Formula  Symmetry  System  Functional  Remark  Result  observed
C3Ge2Si4Ta  No. 156  at 2 GPa  rVV10  -  average volume per atom 14.4 Å³ per atom  -
NaBr  Fm-3m  on the lattice of NaCl  HSE06  -  computed direct band gap 5.938 eV  unstrained NaBr (rock-salt, Fm-3m): band gap = 7.5 eV (approximate)
NiPtCuAl  F-43m  -  r²SCAN+rVV10  -  DOS within ~0.2 eV of EF 0.487 states/eV per atom; ⟨vF⟩ 6.598 10⁵ m/s  -
As2CuNiSr  No. 119  +1.5% biaxial strain in the (110) plane  PBEsol  -  (110) out-of-plane strain -1.356 %  -
CdMg2O4Zn  No. 123  -  MACE-MPA-0 (machine-learned potential)  -  elastic tensor component C44 77.57 GPa  -
GaSi2  No. 164  -  PBEsol  -  computed band gap 0.00 eV  -
CrNbS4  -  ultrathin sheet, on the lattice of CrNbSe4  PBE  -  DOS within ~0.2 eV of EF 0.359 states/eV per atom; DOS spin polarization near EF 54.20 %; maximum local spin moment 2.505 μB  -
GeMg3O6Zn2  No. 1  -  MACE-MPA-0 (machine-learned potential)  -  heat of formation -2.04 eV per atom  -
MnCoNi6  Pmm2  -  PBEsol  -  DOS within ~0.2 eV of EF 1.195 states/eV per atom; DOS spin polarization near EF -55.03 %; maximum local spin moment 3.019 μB  -
As5B4Sc  No. 160  -  SevenNet-l3i5 (machine-learned potential)  -  average volume per atom 15.8 Å³ per atom  -
Bi2Na2S3Se  No. 44  -2.4% uniaxial strain along [010]  PET-OMat-S (machine-learned potential)  -  strain energy Es 5.355 meV per atom; stress along the uniaxial loading direction (positive for tension) -3.030 GPa  -
La2O2Se  P-3m1  -  LDA  doubtful  electron effective mass 0.85 m_e  -
WMoTe4  -  sheet, +1.2% biaxial strain in its plane  HSE03  -  conduction band minimum below the vacuum level 3.66 eV  -
MgN2Zr  No. 166  -  MACE-MPA-0 (machine-learned potential)  -  lowest zone-center optical phonon frequency (negative if imaginary) 126.9 cm-1  -
Ge2LiNiO6  No. 21  -  r²SCAN  -  maximum local spin moment 1.990 μB  -
Mg2TiGeO6  R3  +0.8% uniaxial strain along [0001]  PBEsol  -  average volume per atom 10.0 Å³ per atom  -
WS3  P4/ncc  -  PBEsol  -  average volume per atom 24.1 Å³ per atom  -
GeSb2Se4  -  ultrathin sheet  LDA  doubtful: the gap is so narrow that the bands may be crossed or inverted  computed band gap 0.03 eV  -
TiO2 (titanium dioxide)  No. 227  -  PBEsol  -  average volume per atom 24.2 Å³ per atom  TiO2 (P42/mnm): volume = 10.40 Å³/atom (diffraction)
h-boron nitride  No. 194  +1.5% biaxial strain in the (0001) plane  rev-vdW-DF2  -  strain energy Es 12.78 meV per atom; mean in-plane stress σ∥ (positive = tensile) 15.06 GPa  -
cubic strontium stannate  -  -  r²SCAN  -  average volume per atom 13.4 Å³ per atom  SrSnO3 (Pnma): volume = 13.13 Å³/atom (diffraction)
CdAl4  R-3m  +1% uniaxial strain along [11-20]  PBEsol  -  average volume per atom 17.4 Å³ per atom  -
MgTi2O5 (magnesium dititanate)  No. 36  -  WC  doubtful: it includes the strain energy of another functional's geometry  total energy with respect to the Cmcm structure 22.58 meV per atom  -
C2Fe3  No. 139  +1% biaxial strain in the (001) plane  PBE  -  computed band gap 0.00 eV  -
InNi3Sn3  No. 8  -  PBEsol  -  DOS within ~0.2 eV of EF 0.507 states/eV per atom  -
Mo3Te8W  No. 25  -  rev-vdW-DF2  -  heat of formation -0.17 eV per atom  -
AlInS3  No. 194  -0.5% uniaxial strain along [11-20]  HSE06@PBE  doubtful: the k-points may have missed a band edge, or a crossing of bands  computed band gap 2.18 eV  -
Li4O10PbSiTi2  No. 115  on the lattice of Li4Ti2SiGeO10  r²SCAN  -  hole effective mass (harmonic mean over directions) 1.526 m_e  -
B32 lithium aluminide  -  -1% biaxial strain in the (111) plane  PBE  -  DOS within ~0.2 eV of EF 0.175 states/eV per atom; ⟨vF⟩ 5.492 10⁵ m/s; strain energy Es 1.306 meV per atom; mean in-plane stress σ∥ (positive = tensile) -1.367 GPa  -
Co3Cu2Ni3  No. 99  -  PBE  -  magnetization M 0.82 μB/atom  -
Nb2O6PbSn  No. 123  -  MACE-MPA-0 (machine-learned potential)  -  average volume per atom 13.9 Å³ per atom  -
MoSeTe  No. 160  +2.4% biaxial strain in the (0001) plane, other dimensions held  optB86b-vdW  -  computed direct band gap 1.112 eV  -